Formula	Symmetry	Theory	Remark	Highest zone-center phonon [cm-1]	experiment
HoAsO4	I41/amd, tetragonal	r2SCAN	without LO-TO splitting	893	highest zone-centre phonon 895 cm⁻¹ (polarised Raman)
AgCN	R3m	r²SCAN+rVV10	without LO-TO splitting	2211	highest zone-centre phonon 2164 cm⁻¹ (powder, infrared spectroscopy)
α-CoV2O6	-	PBEsol+U	without LO-TO splitting	898	-
CaZr2TeO8	Cmmm, orthorhombic	r2SCAN	without LO-TO splitting	793	-
Mg2Ge3O8	C2/m, monoclinic	r2SCAN	without LO-TO splitting	770	-
Ni3Si	Pm-3m	r2SCAN	without LO-TO splitting	338	-
RbTaWO6	Ima2, orthorhombic	r2SCAN	without LO-TO splitting	973	-
Na2NiGaF7	Imma, orthorhombic	r²SCAN+U	without LO-TO splitting	603	-
Zr5CuSn3	P63/mcm, hexagonal	r2SCAN	without LO-TO splitting	248	-
Sr3Mn2WO9	P-3m1, trigonal	r²SCAN+U	has imaginary modes; without LO-TO splitting	868	-
6H-perovskite Ba3MgRu2O9	-	r2SCAN	without LO-TO splitting	766	-
cubic Be3N2	-	r2SCAN	without LO-TO splitting	1006	-
LiBaBi	P63/mmc, hexagonal	r²SCAN+rVV10	without LO-TO splitting	320	-
Sr2Cu(PO4)2	C2/m, monoclinic	r2SCAN	without LO-TO splitting	1127	-
Ca2InSbO6	C2/m	r2SCAN	has imaginary modes; without LO-TO splitting	746	-
marinite Li2Fe(SO4)2	-	r²SCAN+U	without LO-TO splitting	1245	-
CaMn3Cl8	R-3m	r²SCAN+U+rVV10	without LO-TO splitting	292	-
CsIO4	Pnma, orthorhombic	r2SCAN	without LO-TO splitting	877	-
AlVMoO7	Pnma, orthorhombic	r2SCAN	without LO-TO splitting	1083	-
Ba2ZnSi2S7	C2/c, monoclinic	r²SCAN+rVV10	without LO-TO splitting	598	-
BaLaAuTe2S	Cmcm, orthorhombic	r²SCAN+rVV10	has imaginary modes; without LO-TO splitting	245	-
ZnPtO3	R-3, rhombohedral	r2SCAN	without LO-TO splitting	669	-
CuWO4	P-1, triclinic	r2SCAN	without LO-TO splitting	954	highest zone-centre phonon 906 cm⁻¹ (single crystal, Raman scattering)
NiFeTa4O12	Cmmm	r²SCAN+U	without LO-TO splitting	888	-
CuSeO4	P-1, triclinic	r2SCAN	without LO-TO splitting	889	-
SrV2F12	P-4m2, tetragonal	r²SCAN+rVV10	has imaginary modes; without LO-TO splitting	790	-
Mg3ZnO4	Cmmm	r2SCAN	without LO-TO splitting	578	-
cristobalite-type PON	I212121, orthorhombic	r2SCAN	without LO-TO splitting	1283	-
K6CoS4	P63mc, hexagonal	r²SCAN+rVV10	without LO-TO splitting	270	-
Ca2CrTaO6	P21/c	r²SCAN+U	without LO-TO splitting	829	-
Ti3Sn7O20	Cmmm, orthorhombic	r2SCAN	without LO-TO splitting	773	-
MgGaAlO4	P4122	r2SCAN	without LO-TO splitting	785	-